InGa4P5 (Cm), neutral Ga vacancy (site 3 of 4), 30-atom cell
functional: PBEsol
mean radial displacement of the defect's first coordination shell (positive outward): -0.157 Å
maximum change in position of a host atom: 0.221 Å

tetragonal KMgBi (100) surface (P4/nmm), 4.9 Å thick layer
functional: BLYP
E_vac − E_CBM: 1.56 eV

SnSeS (Imma)
functional: r2SCAN
formation energy from the elements: -0.45 eV/atom

rhombohedral Ga5PAs4 (R3m)
functional: PET-MAD-S 1.6 (machine-learned potential)
atomic volume: 22.3 Å³/atom

monoclinic CsReN2F2 (001) surface (C2/c), 9.2 Å thick layer
functional: PBE
ionization potential: 5.23 eV

rhombohedral Pb4S3Se (R-3m), phosphorus substitutional on sulfur (site 2 of 2), 1 in every 12 substituted
functional: r2SCAN+SOC
remark: doubtful: it includes the strain energy of another functional's geometry
energy of substitution: 1.81 eV

orthorhombic HfTiSi4 (F222), neutral silicon monovacancy (14-fold site), 36-atom supercell
functional: PBE
density of electronic states g(E) within roughly 0.4 eV on either side of the Fermi level: 0.414 states/eV per atom

TaS2, neutral S vacancy in a sheet, 36-atom cell
functional: PBEsol
E_vac − E_F: 5.72 eV

hexagonal WMo3N4 (P-6m2), neutral molybdenum monovacancy (site 2 of 2), 32 atoms per supercell, pure elements as reference
functional: PET-OMAD-S (machine-learned potential)
energy of formation: -0.11 eV

zinc-blende HfC (F-43m)
functional: PBE
lattice parameter a: 5.041 Å
volumetric mass density: 9.880 g cm⁻³
average nearest-neighbor distance ⟨d_NN⟩: 2.183 Å
minimum nearest-neighbour distance: 2.183 Å
experimental value: HfC (Fm-3m): density 12.7 g/cm³ (ceramic, 298 K)

NiS (Fm-3m), (001) surface, 11.6 Å film
functional: PET-OMat-S (machine-learned potential)
surface energy σ: 0.29 J m-2

monoclinic Sb4SeS3I4 (Pm)
functional: SevenNet-0+D3(BJ) (machine-learned potential)
modulus of rigidity (Hill average): 8.61 GPa
aggregate Young's modulus Y (VRH): 22.74 GPa
frequency of the highest optical mode at Γ in the computed cell: 280.3 cm⁻¹
energy relative to the composition-weighted average of SbSeI and SbSI in their Pnma forms: 2.017 meV atom⁻¹
Poisson's ratio (Voigt–Reuss–Hill average): 0.320

Ge7Si (Amm2), neutral Si vacancy, 32-atom cell, Ge-rich
functional: LAK
remark: doubtful: it includes the strain energy of another functional's geometry
energy of formation: 3.07 eV

trigonal HfZrTiN3 (P3m1), neutral zirconium on the titanium site, 24-atom supercell
functional: r2SCAN
mean radial displacement of the defect's first coordination shell (positive outward): 0.050 Å
maximum change in position of a host atom: 0.058 Å

tetragonal Sn2GeSi (P-4m2)
functional: LAK
formation energy from the elements: 0.12 eV/atom

monoclinic YSc4InN6 (C2), oxygen substitutional on nitrogen (site 2 of 3), 1 in every 18 substituted
functional: PBE
lattice parameter a: 5.638 Å
cell parameter along the b axis: 9.796 Å
length of lattice vector c: 5.650 Å
average bond length at the dopant site (6 nearest neighbors): 2.363 Å
lattice volume change on a per-atom basis: -0.183 %

monoclinic Y2TaNbO8 (C2), neutral yttrium monovacancy (site 1 of 2), 24-atom supercell
functional: TPSS
M_tot per cell: 2.999 μB
maximum spin magnetic moment on a single atom: 0.545 μB

TiWO5 (Pmm2)
functional: PBEsol
remark: doubtful: it includes the strain energy of another functional's geometry
formation energy from the elements: -2.45 eV/atom

NiAs-type CrTe
functional: LDA
net magnetization: 1.60 Bohr magnetons per atom
experimental value: saturation moment per atom 1.23 μB (B8_1 (NiAs type), given as 2S)

Pt3Au (C2/c), (001) surface, 9.1 Å film
functional: PBE
E_vac − E_F: 5.68 eV

tetragonal LaSi2TaO8 (I-4m2), antimony substitutional on silicon (site 1 of 2), Sb doping level: 16.7%
functional: PBEsol
remark: doubtful
M_tot per cell: 0.111 μB
maximum spin magnetic moment on a single atom: 0.014 μB

cubic Ir4In5Ga3 (P-43m), cadmium substitutional on gallium, 1 in every 6 substituted
functional: PET-OMat-S (machine-learned potential)
energy of substitution: 0.57 eV

trigonal Ga3AlN4 (11-20) surface (P3m1), 6.4 Å thick layer
functional: HSE06@PBE
ionization potential: 6.75 eV

monoclinic Al3PAsSb (Cm), neutral antimony monovacancy, 36-atom supercell
functional: PBEsol
remark: doubtful: the moment doesn't fit the electron count, so bands are partly filled on this k-mesh
calculated HOMO-LUMO gap: 0.000 eV

stishovite (SiO2) (P42/mnm), (100) surface, 10.6 Å film
functional: PBE
ionization potential: 8.55 eV
experimental value: SiO2 (amorphous): ionisation energy 9.4 eV

Hf2TiS6, 2D sheet
functional: PBE
ionization potential: 6.22 eV

monoclinic Bi2Sb2Se3Te3 (Cm), 2D sheet, 1 layer thick
functional: r2SCAN+D3(BJ)-ATM
remark: doubtful
E_vac − E_CBM: 4.69 eV

cubic AlIn3P4 (P-43m), neutral indium on the phosphorus site, 32-atom supercell
functional: PBE+D3(BJ)
remark: doubtful: the moment doesn't fit the electron count, so bands are partly filled on this k-mesh
M_tot per cell: 0.904 μB
maximum spin magnetic moment on a single atom: 0.229 μB

AlB2-type ScB2 (11-20) surface, 10.9 Å thick layer
functional: LDA
E_vac − E_F: 3.94 eV
experimental value: work function 5 eV (single crystal, (11-20) face, synchrotron X-ray photoemission)

orthorhombic Lu2AlGaB8 (Amm2)
functional: SevenNet-l3i5 (machine-learned potential)
modulus of rigidity (Hill average): 101.4 GPa
aggregate Young's modulus Y (VRH): 258.4 GPa
frequency of the highest optical mode at Γ in the computed cell: 995.2 cm⁻¹
energy relative to the composition-weighted average of LuAlB4 and LuGaB4 in their Cmmm forms: 2.542 meV atom⁻¹
Poisson's ratio (Voigt–Reuss–Hill average): 0.275
speed of sound (longitudinal, polycrystalline): 6.650 km/s

Sr2HfTiO6 (I4/m)
functional: PBEsol
lattice parameter a: 5.600 Å
length of lattice vector c: 8.042 Å
volumetric mass density: 6.551 g cm⁻³
average nearest-neighbor distance ⟨d_NN⟩: 2.098 Å
mean nearest-neighbour (NN) distance of strontium for a coordination number of 12: 2.822 Å

orthorhombic PtGe2 (100) surface (Pnnm), 8.6 Å thick layer
functional: PBEsol
average nearest-neighbor distance ⟨d_NN⟩: 2.459 Å
geometric slab thickness excluding atomic radii: 7.873 Å
minimum nearest-neighbour distance: 2.442 Å